When TaReSe4 (space group P-6m2) is calculated with optB88-vdW, the enthalpy of formation is -0.5 eV atom⁻¹. We ran PBE+U on SrV3O6 (space group R3m) and found that its enthalpy of formation is -2.3 eV atom⁻¹. When the tungsten molybdenum carbide WMo$_3$C$_4$ (space group P6$_3$/mmc, No. 194) ((0001) plane strained biaxially by -2.4%) is calculated with DFT (PBEsol), the theoretical band gap E$_g$ is 0.0 eV. When Eu$_2$SeTe (space group R$\bar{3}$m, No. 166) is calculated with DFT (PBE), the cell length a is 4.451 angstrom, the c is 21.92 angstrom, the crystal density is 6.764 g/cc, the average nearest-neighbor distance is 3.118 angstrom, the distance from tellurium to the closest atom in its first coordination shell is 3.227 angstrom and the d$_{max}$ from Te to its first coordination shell is 3.227 angstrom. We ran DFT (PBE) on the molybdenum nickel silicide Mo$_9$NiSi$_6$ (space group I$\bar{4}$2m, No. 121) and found that its total magnetic moment per atom is 0.0 Bohr magnetons per atom. We ran DFT (PBE) on KHg2 (space group Imma) (+2.4% uniaxial strain along [100]) (remark: doubtful) and found that its cell length a is 5.499 angstrom, its lattice parameter b is 8.166 angstrom, its c is 9.266 angstrom, its average nearest-neighbor distance is 3.330 angstrom, its distance from mercury to the closest atom in its first coordination shell is 3.169 angstrom and its d$_{max}$ from Hg to its first coordination shell is 3.251 angstrom. Experimentally, KHg2 (Imma) has a = 5.16, b = 8.1, c = 8.77 Å (diffraction, on the paper's own axes). When α-Si3N4 (space group P31c) (-1.5% biaxial strain in the (10-10) plane, other dimensions held) is calculated with DFT (PBEsol), the static dielectric constant is 8. As measured, unstrained Si3N4 (α, P31c) has a static permittivity of 7.68 (CVD, at 35 GHz, density 3.15 g/cm3). When GeSi$_3$ (space group Cm, No. 8) (under uniaxial strain of -0.5% in the [100] direction) is calculated with DFT (LDA), the orientationally averaged effective hole mass (harmonic average) is 0.203 m0. We ran GFN1-xTB (tight binding) on B$_2$NP (space group P3m1, No. 156) and found that its orientationally averaged effective hole mass (harmonic average) is 0.366 m0, its Hill shear modulus is 174.3 GPa, its E$_{VRH}$ is 412.8 GPa, its elastic stiffness constant C$_{11}$ is 435.3 GPa and its elastic stiffness constant C$_{12}$ is 85.16 GPa. When In4S5Se (space group C2) (+1% uniaxial strain along [100], other dimensions held) is calculated with DFT (LDA), the E$_{strain}$ is 0.848 meV atom⁻¹ and the uniaxial stress (+ tensile, − compressive) is 1.226 GPa. When ZrMoCN (space group P3m1, No. 156) (under uniaxial strain of +1.5% in the [0001] direction) is calculated with DFT (r2SCAN), the electronic density of states near the Fermi level (within about 0.2 eV) is 0.740 states/eV per atom, the average v$_F$ is 3.007 10⁵ m/s, the E$_{strain}$ is 1.621 meV atom⁻¹ and the uniaxial stress (+ tensile, − compressive) is 3.586 GPa. We ran optB88-vdW on the Ru-Co-Ni compound RuCoNi$_2$ (space group F$\bar{4}$3m, No. 216) (cell parameters taken from FeCoNi$_2$) and found that its electronic density of states near the Fermi level (within about 0.2 eV) is 1.630 states/eV per atom, its average v$_F$ is 1.645 10⁵ m/s, its spin polarization around the Fermi energy is 8.86 % and its maximum site-projected spin moment is 1.547 Bohr magnetons. We ran DFT (PBEsol) on the tungsten chromium boride WCrB$_8$ (space group C2/m, No. 12) ((010) plane strained biaxially by +0.8%) and found that its V/N is 8 Å^3/atom. When the Mn-Fe-Pt-Al compound MnFePtAl (space group F$\bar{4}$3m, No. 216) is calculated with MACE-MPA-0 (machine-learned potential), the incompressibility is 182 GPa. We ran PET-OMat-S (machine-learned potential) on rutile VO$_2$ (space group P4$_2$/mnm, No. 136) (remark: doubtful: it relaxed to a cell whose proportions differ from the given one's by over 8%) and found that its V/N is 10 Å^3/atom. Measurements on it find a volume of 9.77 Å³/atom (diffraction). We ran DFT (PBEsol) on LaRu$_3$SiSb (space group P$\bar{6}$m2, No. 187) (under uniaxial strain of +1.6% in the [1$\bar{1}$00] direction) and found that its average transverse strain is -0.462 %. We ran DFT (PBE) on A15 Zr$_3$Au and found that its V/N is 21 Å^3/atom. As measured, Zr3Au (Pm-3n) has a volume of 20.64 Å³/atom (diffraction). We ran DFT (PBE) on a sheet of Ge$_2$SSe and found that its ionisation energy is 4.3 eV. When Ge$_3$Si$_3$N$_8$ (space group Cc, No. 9) is calculated with DFT (PBE), the electron effective mass is 0.37 m0. We ran DFT (PBEsol) on the platinum silicide Pt$_2$Si (space group P6$_3$/mmc, No. 194) (at p = 20 GPa) and found that its theoretical band gap E$_g$ is 0.0 eV. When the samarium manganese silicide SmMn$_2$Si$_2$ (space group I4/mmm, No. 139) ((001) plane strained biaxially by -2%) is calculated with DFT (PBEsol), the lowest zone-centre optic mode frequency (negative when imaginary) is 158.8 1/cm. When zinc-blende CdO is calculated with DFT (LDA), the Hill shear modulus is 15.32 GPa, the E$_{VRH}$ is 44.05 GPa, the elastic stiffness constant C$_{11}$ is 126.1 GPa, the elastic stiffness constant C$_{12}$ is 113.7 GPa, the elastic stiffness constant C$_{44}$ is 27.54 GPa and the ν$_{VRH}$ is 0.438. We ran MACE-MPA-0 (machine-learned potential) on the barium cerium tin oxide Ba$_2$CeSnO$_6$ (space group P4/mmm, No. 123) and found that its elastic stiffness constant C$_{44}$ is 54.24 GPa. When PbWO5 (space group Pm) is calculated with DFT (r2SCAN), the crystal density is 8.073 g/cc, the average nearest-neighbor distance is 1.920 angstrom, the cell length a is 6.591 angstrom, the lattice parameter b is 3.763 angstrom, the c is 7.813 angstrom and the β angle of the conventional unit cell is 90.85 deg. We ran rev-vdW-DF2 on Ge$_2$SbInTe$_5$ (space group P3m1, No. 156) and found that its enthalpy of formation is -0.1 eV atom⁻¹. When HfZrO4 (space group Pc) (-0.8% biaxial strain in the (001) plane) is calculated with DFT (PBEsol), the V/N is 11 Å^3/atom. When TiSiO$_4$ (space group P$\bar{3}$m1, No. 164) (at p = 8 GPa) is calculated with DFT (PBE), the V/N is 19 Å^3/atom. When the tantalum vanadium oxide TaVO$_5$ (space group P2/m, No. 10) is calculated with PBEsol+U (remark: doubtful: the gap is so narrow that the bands may be inverted), the orientationally averaged effective hole mass (harmonic average) is 1.697 m0. When the Ti-Co-Al compound TiCo$_2$Al (space group P4/mmm, No. 123) (-2.4% strain along [001], no Poisson relaxation) is calculated with DFT (LDA), the electronic density of states near the Fermi level (within about 0.2 eV) is 0.581 states/eV per atom, the average v$_F$ is 3.260 10⁵ m/s, the E$_{strain}$ is 6.990 meV atom⁻¹ and the uniaxial stress (+ tensile, − compressive) is -9.173 GPa. When Co$_2$NiRh$_2$CuAl$_6$ (space group Pmm2, No. 25) is calculated with DFT (LDA) (remark: doubtful: it includes the strain energy of another functional's geometry), the enthalpy of formation is -0.7 eV atom⁻¹. When ZrMoN2 (space group P-3m1) (P-3m1 order with 25% unlike pairs) is calculated with DFT (r2SCAN), the V/N is 11 Å^3/atom. When Al3Si6N11 (space group P4bm) is calculated with HSE06@PBE, the theoretical minimum direct energy gap is 2.471 eV.